TiN (001) coating on MgO (001); r²SCAN+rVV10; interfacial separation: 2.96 Å
SrO (100) contacted by tetragonal YSi2 (001); r²SCAN+rVV10 with HSE06 band edges (remark: this method failed a lab check: a barrier's change between two metals on one substrate); n-type Schottky barrier height: 2.14 eV; p-type Schottky barrier height: 2.63 eV
GaP (110) on HfSe3 (001); r²SCAN+rVV10 with HSE06 band edges; valence band lineup (GaP measured from HfSe3): 0.576 eV; conduction band lineup (GaP measured from HfSe3): 1.96 eV
Ca3Ti2O7 (100) deposited on InGaP2 (001) [zincblende (100)]; r²SCAN+rVV10; separation work: 1.19 J/m²; d_min (film–substrate): 1.89 Å; interface dipole barrier: -2.47 eV
Ag2F (01-11) deposited on MgBr2 (0001); r²SCAN+rVV10 (remark: this method failed a lab check: work of separation); separation work: 0.350 J/m²
PrRh4Ga (P6/mmm); PBEsol; atomic volume: 16.9 Å³ per atom
AlTaO4 (010) deposited on cubic GaN (110); r²SCAN+rVV10; separation work: 1.63 J/m²; d_min (film–substrate): 1.93 Å; interface dipole barrier: -0.612 eV
CHA-type O2Si; r2SCAN; G: 16 GPa; Young's modulus (Y): 45 GPa; vs expt.: O2Si (amorphous, fused silica): Young's modulus 72 GPa (fibre); O2Si (amorphous, glass): shear modulus 31 GPa
Fm-3m CaO(100) on Fm-3m YN(100), fit 2; r²SCAN+rVV10; separation work: 0.498 J/m²; d_min (film–substrate): 2.61 Å; interface dipole barrier: -0.517 eV
Rh(001) on In2O3(0001) (corundum structure); r²SCAN+rVV10; interfacial separation: 1.96 Å
bilayer Nb2SiTe4; r²SCAN+rVV10 (remark: this method failed a lab check: work of separation); interfacial work of separation: 0.320 J/m²
Ga (111) deposited on BeS (110); r²SCAN+rVV10 (remark: this method failed a lab check: work of separation); separation work: 0.466 J/m²
CdBr2 (0001) [4H polytype] on zinc-blende BN (110); r²SCAN+rVV10 with HSE06 band edges; valence band lineup (CdBr2 measured from BN): -0.0452 eV; conduction band lineup (CdBr2 measured from BN): -1.95 eV
LuMg (111) deposited on BaAgP (0001); r²SCAN+rVV10; d_min (film–substrate): 2.68 Å; interface dipole barrier: 2.46 eV
AlNTi2 (R-3m); r2SCAN; bulk modulus B0: 163 GPa; vs expt.: AlNTi2 (P63/mmc): bulk modulus 169 GPa (powder, synchrotron X-ray diffraction in a diamond anvil cell to about 50 GPa)
AgBr (100) on BaSnO3 (100); r²SCAN+rVV10 with HSE06 band edges; valence band lineup (AgBr measured from BaSnO3): 1.79 eV; conduction band lineup (AgBr measured from BaSnO3): 1.15 eV